| formula | symmetry | method | volume [Å³ per atom] | experimental value |
|---|---|---|---|---|
| TaSb2 (tantalum diantimonide) | C2/m | PET-OMAD-S (machine-learned potential) | 22.1 | - |
| antifluorite sodium monosulfide | Fm-3m | PBE | 23.7 | volume 23.39 Å³/atom (diffraction) |